First-principles data

Formula; Symmetry; System; Functional; Volume [Å³ per atom]; experiment
ordered Si₀.₅Sn₀.₅; Cm; -; r2SCAN+rVV10; 26.6; -
tetragonal MgF₂; -; at 10 GPa; r²SCAN; 9.9; MgF2 (P42/mnm) at ambient pressure: volume = 10.88 Å³/atom (diffraction)
chalcopyrite CuGaSe₂; I4̄2d; at 2 GPa; GGA-PBE; 22.8; CuGaSe2 (I-42d) at ambient pressure: volume = 21.76 Å³/atom (293 K, diffraction)
TiMoN2; Pmma; -; MACE-MPA-0 (machine-learned potential); 10.0; -